Simulation summary

According to HSE06 hybrid DFT, Sc6CuAuIn4 [I4/mmm] has a volume per atom of 21.2 A^3/atom.
According to vdW-DF3-opt2, tetragonal MgZn4SSe4 [No. 119] (+2% axial strain in the [001] direction) has a volume per atom of 22.9 A^3/atom.
According to BLYP, tetragonal BaSrCa2Bi2O [No. 107] (remark: without LO-TO splitting) has an ω_max(Γ) of 290 cm^-1.
At the r²SCAN+rVV10 level, tetragonal SrCuSn2Si [No. 107] shows a density of states within about 0.2 eV of the Fermi energy of 0.197 states/eV per atom.
At the rVV10 level, monoclinic PdNiTe4 [No. 10] (+6.75% [001]/[010] shear strain) shows a density of states within about 0.2 eV of the Fermi energy of 0.532 states/eV per atom, a strain energy Es of 13.05 meV/atom and a τ of 2.435 GPa.
According to GGA-PBEsol, tetragonal Mo4Cr [No. 87] has a C33 of 492.9 GPa, a C44 of 102.0 GPa, a νH of 0.309, a longitudinal acoustic velocity (polycrystalline average) of 6.640 km/s, a speed of sound (shear waves, polycrystal) of 3.493 km/s and a Debye temperature derived from elastic moduli of 476.2 K.
At the r2SCAN meta-GGA level, Ti2PtSi2 [P4/mbm] shows a density of states within about 0.2 eV of the Fermi energy of 0.570 states/eV per atom.
According to DFT-LDA, BiInSb2S6 [R3m] has a volume per atom of 22.7 A^3/atom.
At the r2SCAN meta-GGA level, orthorhombic CaO2 [No. 33] shows a unit-cell parameter a of 7.036 Å, a cell parameter along the b axis of 3.581 Å, a cell length c of 5.907 Å, a ρ_calc of 3.217 g cm⁻³, a mean NN distance of 1.783 Å and a shortest Ca–X distance (X in the first shell) of 2.365 Å. When CaO2 (Pna21) is measured, a = 7.103, b = 3.594, c = 5.926 Å (synchrotron powder X-ray diffraction, on the paper's own axes). When CaO2 (I4/mmm) is measured, the density is 3.23 g/cm³.
At the r²SCAN+SOC level, tetragonal HfZr3Cu2 [No. 99] shows a formation enthalpy of -0.14 eV/atom.
At the OFR2 level, MgBeCd4Se2Te4 [C2] shows an electron effective mass of 0.12 m₀.
At the r2SCAN meta-GGA level, Ti2Ni3 [C2/m] (on the lattice of Ti2Pt3) shows a mean NN distance of 2.573 Å and a mean Ni-site bond distance (CN = 12) of 2.788 Å.
At the PET-OMat-S (machine-learned potential) level, HfZrTi2P2 [I4mm] shows a formation enthalpy of -1.15 eV/atom.
According to HSE06 hybrid DFT, tetragonal BaPbF4 [No. 123] has a calculated Eg (direct) of 6.410 eV and a hole eff. mass (directional harmonic avg.) of 2.350 m₀.
According to r2SCAN meta-GGA, rhombohedral Hf2AuC [No. 160] has a formation enthalpy of -0.77 eV/atom.
According to GGA-PBEsol, monoclinic Hf2ZrTi3Al6 [No. 12] has a volume per atom of 17.1 A^3/atom.